Computed values

MgBeZn$_2$S$_4$ (R3m)
functional: LDA
calculated lowest direct bandgap: 2.698 eV

ordered CsSr$_{0.5}$Ca$_{0.5}$Cl$_3$ (Fm-3m)
functional: HSE06
calculated lowest direct bandgap: 6.491 eV

ordered In$_{0.6}$Al$_{0.4}$As (I-4m2)
functional: HSE06
calculated lowest direct bandgap: 1.125 eV

CdPbSeTe (P3m1)
functional: revM06
calculated lowest direct bandgap: 3.134 eV

magnesium fluorotitanate (C2/m)
functional: HSE06
calculated lowest direct bandgap: 6.894 eV

lithium metaborate (Cc)
functional: PBEsol
calculated lowest direct bandgap: 5.135 eV
observed: LiBO2 (P21/c): optical gap 7.56 eV (vacuum-UV transmission cutoff)

Cd$_4$Mg$_3$Se$_2$Te$_5$ (R3m), constrained to the Hg$_4$Mg$_3$Se$_2$Te$_5$ lattice
functional: HSE06
calculated lowest direct bandgap: 1.481 eV

Sc$_2$BiSbSe$_4$Te$_2$ (Cm)
functional: r²SCAN+D3(BJ)
calculated lowest direct bandgap: 1.149 eV

Cs$_4$BeBi$_2$ (R-3m)
functional: HSE06
calculated lowest direct bandgap: 1.319 eV

scandium sesquiselenide (C2/c)
functional: vdW-DF3-opt1
calculated lowest direct bandgap: 0.817 eV
observed: Sc2Se3 (Fddd): band gap 2.13 eV

cubic perovskite CsHgF$_3$
functional: GW (G0W0 from PBE)
calculated lowest direct bandgap: 4.766 eV

Zn3S2Se (P3m1), -1.5% biaxial strain in the (0001) plane
functional: r2SCAN
calculated lowest direct bandgap: 2.169 eV